Computed values

[MACE-MPA-0 (machine-learned potential)] BaSrNb2O6 (P4/mmm, #123), biaxially strained by -2.25% in the (001) plane, cell otherwise fixed: strain energy per atom = 19.25 meV per atom, average of the two in-plane principal stresses (tension taken as positive) = -10.64 GPa
[GGA-PBE] InGaAlSb3 (Imm2, #44): density ρ = 4.963 g cm⁻³, mean NN distance = 2.732 angstrom, lattice constant a = 4.496 angstrom, unit cell dimension b = 4.500 angstrom, c = 19.08 angstrom, mean Sb-site bond distance (CN = 4) = 2.755 angstrom
[PET-OMat-S (machine-learned potential)] V2ZrTi2N5 (Cm): G_H = 81.47 GPa, Young's modulus (Voigt–Reuss–Hill average) = 220.2 GPa, VRH Poisson's ratio = 0.351, longitudinal wave speed c_L in a polycrystal = 7.688 km s⁻¹, transverse sound velocity v_t of the polycrystalline aggregate = 3.684 km s⁻¹, Debye temperature (elastic) = 573.8 K
[HSE03] Ga2PAs (P3m1, #156): theoretical energy gap = 1.3 eV [experimental value: Ga2PAs (alloy, F-43m): band gap 2.0 eV (300 K)]
[r²SCAN] CdFeZnF6 (Cc): largest atomic spin magnetic moment = 3.710 μB
[GGA-PBEsol] Sr2SnRuO6 (I4/m, #87): formation energy from the elements = -2.1 eV/atom
[EAM (force field)] MoAg (R-3m, #166) (remark: without LO-TO splitting): highest Γ-point phonon frequency = 191 1/cm
[GGA-PBE] LiMnSeTe (Cm, #8): theoretical energy gap = 0.0 eV
[GLLB-SC] Mg3ZnO4 (Cmmm), +1.5% uniaxial strain along [100], other dimensions held: theoretical lowest direct bandgap = 5.644 eV
[GGA-PBE] Ti3MoSi4 (Pm, #6): formation energy from the elements = -0.6 eV/atom
[MACE-MPA-0 (machine-learned potential)] MgZn4O5 (R3m), +2% biaxial strain in the (10-10) plane, other dimensions held: strain energy per atom = 8.508 meV per atom, average of the two in-plane principal stresses (tension taken as positive) = 5.225 GPa
[GLLB-SC] Cd2MgS3 (P3m1, #156), +2.4% equibiaxial strain in (0001): electron effective mass = 0.21 mₑ
[MACE-MPA-0 (machine-learned potential)] Sr2ZrSnO6 (Pmm2, #25) (remark: without LO-TO splitting): highest Γ-point phonon frequency = 734 1/cm
[GGA-PBEsol] YInGa2O6 (P-3m1, #164): electron effective mass = 0.29 mₑ
[r²SCAN] Pb5Se4Te (C2/m, #12), at a pressure of 0.5 GPa: lattice constant a = 14.60 angstrom, unit cell dimension b = 4.404 angstrom, c = 10.79 angstrom, density ρ = 8.136 g cm⁻³, mean NN distance = 3.079 angstrom, mean Pb-site bond distance (CN = 6) = 3.116 angstrom
[GW (G₀W₀@PBE)] GeSiO4 (Cmmm), -1.5% biaxial strain in the (001) plane: theoretical energy gap = 5.2 eV
[r²SCAN] Sc2InAl2N5 (I4/mmm), +2% uniaxial strain along [001]: electron effective mass = 0.32 mₑ
[PBE+D3] zinc-blende gallium(III) arsenide: theoretical lowest direct bandgap = 0.289 eV [experimental value: band gap 1.5 eV (300 K)]
[GGA-PBEsol] GeHf5N8 (Pm, #6): G_H = 44.87 GPa, Young's modulus (Voigt–Reuss–Hill average) = 121.0 GPa, VRH Poisson's ratio = 0.348, longitudinal wave speed c_L in a polycrystal = 4.754 km s⁻¹, transverse sound velocity v_t of the polycrystalline aggregate = 2.296 km s⁻¹
[r²SCAN] SnS2 (Fd-3m): lattice constant a = 10.44 angstrom, density ρ = 4.274 g cm⁻³, mean NN distance = 2.578 angstrom, minimum first-shell coordination distance d_min of S = 2.578 angstrom, distance from sulfur to the furthest atom in its first coordination sphere = 2.578 angstrom [experimental value: SnS2 (P-3m1): density 4.5 g/cm³ (288 to 298 K)]
[GLLB-SC] Pb5ZnS5Se (P2, #3) (remark: doubtful): electron effective mass = 0.32 mₑ
[r²SCAN] HfPdAl (F-43m): electronic DOS in a window of about ±0.2 eV centered on the Fermi energy = 1.685 states/eV per atom, mean Fermi velocity ⟨v_F⟩ = 1.640 10⁵ m/s
[GGA-PBE] cubic K2ReBr6 (Fm-3m), -2% biaxial strain in the (111) plane (remark: not the ground state): V/N = 33 Å^3/atom [experimental value: unstrained K2ReBr6 (Fm-3m): volume 31.65 Å³/atom (diffraction)]
[GGA-PBE] TaNi2 (I4/mmm), at 9 GPa: ΔV/V = -3.818 %
[PBEsol0] hafnium(IV) telluride (HfTe2) (P6_3/mmc, #194): theoretical energy gap = 0.0 eV
[GGA-PBE] GaAlN2 (P3m1), +0.75% biaxial strain in the (11-20) plane: lowest ω_opt(Γ) (< 0 if imaginary) = 181.5 1/cm, ⟨ε_∞⟩ = 5.202, orientationally averaged refractive index in the long-wavelength limit = 2.281 [experimental value: Al0.5Ga0.5N (alloy, P63mc): electronic permittivity 4.4 (film, in the basal plane, infrared ellipsometry)]
[GGA-PBE] IrCo2Ni (P4/mmm, #123), at a pressure of 8 GPa (remark: without LO-TO splitting): highest Γ-point phonon frequency = 256 1/cm
[PET-MAD-S 1.6 (machine-learned potential)] BiSb3S6, nanosheet, uniaxial strain of +2% in the sheet plane, transverse to the shortest primitive vector, no Poisson relaxation: strain energy per atom = 0.569 meV per atom, uniaxial stress (tension positive) = 0.214 N/m
[GGA-PBE] CaPd2As2 (I4/mmm, #139), +3% equibiaxial strain in (001): lowest ω_opt(Γ) (< 0 if imaginary) = -40.29 1/cm
[GGA-PBEsol] RuRhAl2 (Fm-3m, #225): electronic DOS in a window of about ±0.2 eV centered on the Fermi energy = 0.288 states/eV per atom, mean Fermi velocity ⟨v_F⟩ = 7.902 10⁵ m/s, G_H = 127.4 GPa, Young's modulus (Voigt–Reuss–Hill average) = 320.0 GPa, C11 = 390.2 GPa, C12 = 132.9 GPa
[HSE] MgGeSn2O6 (R3, #146): theoretical energy gap = 3.0 eV
[GGA-PBEsol] CaZnO2 (R3m), R3m order with 38% unlike pairs: V/N = 11 Å^3/atom